How well do first-principles methods describe Mn2B2C10O11Br2 (C2/c)?

Volume
- calculated, r2SCAN+rVV10: 15.66 Å³/atom
- lab: 16.70 Å³/atom (173 K, diffraction)